| crystal | space group | theory | result | observed |
|---|---|---|---|---|
| PdCa3Br4 | #164 | r²SCAN+rVV10 | first-step mass loss due to Br release 14.6 % | - |
| O3-NaScO2 | R-3m | r2SCAN meta-GGA | calculated band gap E_g 4.59 eV | - |
| Cd2AgNa2O2F3 | #129 | r2SCAN meta-GGA | volumetric mass density 5.87 g/cm³; energy relative to competing phases 77 meV/atom; atomization energy per atom 3.43 eV/atom | - |
| LiHfSe2 | P63/mmc | r2SCAN meta-GGA | largest site-resolved magnetic moment 0.36 μ_B; μ_0M 0.13 T; abs(P(E_F)) 37 %; ferromagnetic stabilization energy relative to the lowest competing magnetic order 1 meV per magnetic atom | - |
| RuRh3B4 | Pmm2 | r2SCAN meta-GGA | atomic volume 10.1 Å3/atom | - |
| A15 SnNb3 | - | DFT (PBE) | atomic volume 18.8 Å3/atom | volume 18.42 Å³/atom (diffraction) |
| CdTi2 | #139 | r2SCAN meta-GGA | magnetization M 0.00 μB/atom | - |
| chalcopyrite ZnGeP2 | I-42d | r²SCAN+rVV10 | atomic volume 19.7 Å3/atom | volume 20.05 Å³/atom (diffraction) |
| NiCs2Sb2 | #71 | r2SCAN meta-GGA | atomic volume 38.6 Å3/atom | - |
| YMn2As2 | P-3m1 | r2SCAN meta-GGA | largest site-resolved magnetic moment 3.87 μ_B; μ_0M 0.00 T; abs(P(E_F)) 0.0 %; ferromagnetic stabilization energy relative to the lowest competing magnetic order -246 meV per magnetic atom | - |
| FeOCl·H2O | #4 | r²SCAN+rVV10 | formation enthalpy -1.22 eV/atom | - |
| La3Zr2N5I2 | I4/mmm | r2SCAN meta-GGA | volumetric mass density 5.91 g/cm³; energy relative to competing phases -35 meV/atom; atomization energy per atom 5.96 eV/atom | - |
| Cr2BaRb2O8 | #166 | r²SCAN+rVV10 | magnetization M 0.00 μB/atom | - |
| CeMo4O13 | Cmm2 | r2SCAN meta-GGA | atomic volume 12.7 Å3/atom | - |
| Fe3Si2 | #12 | r2SCAN meta-GGA | largest site-resolved magnetic moment 2.92 μ_B; μ_0M 0.00 T; abs(P(E_F)) 0.0 %; ferromagnetic stabilization energy relative to the lowest competing magnetic order -12 meV per magnetic atom | - |
| PdNi4Y | #216 | r2SCAN meta-GGA | atomic volume 13.6 Å3/atom | - |